DFT results

Calculations on Cd substituting for Nb in Sr2AlNbO6 [Fm-3m] (1 in 4) with WC (remark: doubtful: it includes the strain energy of another functional's geometry) yield a substitution energy E_sub of 12.04 eV.
Calculations on Sr2BiNbO6 [R3] with HSE06 yield a computed largest gap near EF of 4.216 eV and a computed energy of the lowest unoccupied state relative to the highest occupied state of 4.216 eV.
Calculations on a neutral Mg vacancy in tetragonal RbMg4Bi3 [P4/mmm, #123] (32-atom simulation cell) with HSE06 yield a computed largest gap near EF of 0.666 eV and a computed energy of the lowest unoccupied state relative to the highest occupied state of 0.000 eV.
With HSE06, we obtain for triclinic Cs4Al4AsTe7 [P1, #1] (near configuration) a computed largest gap near EF of 2.501 eV, a computed energy of the lowest unoccupied state relative to the highest occupied state of 2.501 eV and a defect–defect interaction energy (negative if attractive) of -0.653 eV.
With HSE06, we obtain for the (100) surface of Mg2ScZn [I4/mmm] (9.0 Å film) (remark: doubtful: it includes the strain energy of another functional's geometry) a surface energy γ of 1.10 J m-2.
With PBEsol, we obtain for the (11-20) surface plane of trigonal ScHf3C2S2 [P3m1, #156] (slab thickness = 5.0 Å) a work function of 3.45 eV.
When SiSbTe3 (R-3) is measured, the band gap is 0.6 eV (powder, optical absorption edge). With LDA, we obtain for monoclinic SiSbTe3 [Cm, #8] a computed band-gap energy of 0.00 eV.
With HSE06, we obtain for the (11-20) surface plane of trigonal Sc3HfSn2C2 [P3m1, #156] (slab thickness = 8.3 Å) a computed band-gap energy of 0.00 eV.
With SevenNet-0 (machine-learned potential), we obtain for a neutral Sr vacancy (4-fold site) in Sr5Pb3F [Fmmm] (36-atom cell, from the pure elements) a formation energy of 1.32 eV.
With PBEsol, we obtain for tetragonal BaRuO4 [I41/a, #88] (remark: not the ground state) a highest spin moment of any atom of 1.061 μ_B.
With r2SCAN, we obtain for Mg replacing Mn (site 1 of 2) in tetragonal Mn2FeCoN4 [I-4, #82] (1 out of 8) a unit cell dimension a of 4.246 Å, a unit-cell edge length c of 8.448 Å, a mean dopant–neighbour distance over the 4 closest atoms of 2.004 Å and a relative change in volume per atom of 1.555 %.
With PBEsol+DMFT, we obtain for the (11-20) surface plane of trigonal RuCoPbO6 [P312, #149] (slab thickness = 5.0 Å) a computed band-gap energy of 0.51 eV.